Computed values

Within DFT (PBEsol), A15 SnNb₃ (Pm-3n) is found to have a volume of 18.2 Å³ per atom. Measurements on it find a volume of 18.33 Å³/atom (diffraction).

Within DFT (PBE), cubic perovskite TiBaO₃ (biaxially strained by +2% in the (111) plane, cell otherwise fixed) is found to have a mean distance to the nearest neighbour of 2.207 Å, a shortest distance from Ti to its first shell of neighbours of 2.042 Å and a longest distance from Ti to its first shell of neighbours of 2.042 Å.

In2NAs (P-4m2) was studied in DFT (PBE) (remark: without LO-TO splitting), where its highest zone-center phonon frequency equals 385 cm⁻¹.

Within PET-OMAD-S (machine-learned potential), Ta₂O₅ (Cmmm) (uniaxial [100] strain of +1.5%) is found to have a lowest optical phonon at the zone centre (negative if imaginary) of 20.59 cm⁻¹.

Within hybrid DFT (HSE06), a two-dimensional crystal of Sb₂Se₃ (biaxial in-plane strain ε = +1%) is found to have an electron affinity of 4.45 eV.

Within vdW-DF2, a two-dimensional crystal of GeSb₂S₄ is found to have a computed band gap of 0.00 eV.

ordered PtGe₀.₅Si₀.₅ (Pmma) was studied in DFT (LDA), where its density of states within about 0.2 eV of the Fermi level equals 0.186 states/eV per atom.

Zn₆WTi (P4/mmm) was studied in DFT (r2SCAN), where its density of states within about 0.2 eV of the Fermi level equals 0.324 states/eV per atom.

Within GLLB-SC, InScYN₃ (I4mm) ((100)-plane biaxial strain: -1%) (remark: doubtful) is found to have a mean electron effective mass of 0.40 electron masses.

Within DFT (PBE), ZrBaS₂ (R-3m) (uniaxial [1-100] strain of +2.25%) is found to have a computed band gap of 0.00 eV.

Within DFT (PBE), ordered Cd₀.₂Zn₀.₈S (I-4m2) ((110)-plane biaxial strain: +2%) is found to have a volume of 21.6 Å³ per atom.

Li₃N (P6/mmm) ((0001)-plane biaxial strain: +2%) was studied in GW (G0W0@PBE), where its computed band gap equals 1.68 eV. As measured, unstrained Li3N (hexagonal alpha-Li3N, P6/mmm) has a band gap of 2.18 eV (single crystal, optical measurement).

ZrSe (Fm-3m) (on the lattice of TbSe) was studied in TPSS, where its density of states within about 0.2 eV of the Fermi level equals 1.036 states/eV per atom and its mean Fermi velocity equals 5.412 10⁵ m/s.

PaYO₄ (I4₁/amd) was studied in DFT (r2SCAN), where its volume equals 12.9 Å³ per atom.

omega-phase Ti was studied in GFN1-xTB (tight binding), where its energy relative to the hcp structure equals 153.6 meV/atom.

Within DFT (r2SCAN), PbCl₂ (Fm-3m) is found to have a volume of 28.6 Å³ per atom. As measured, PbCl2 (Pnma) has a volume of 25.91 Å³/atom (diffraction).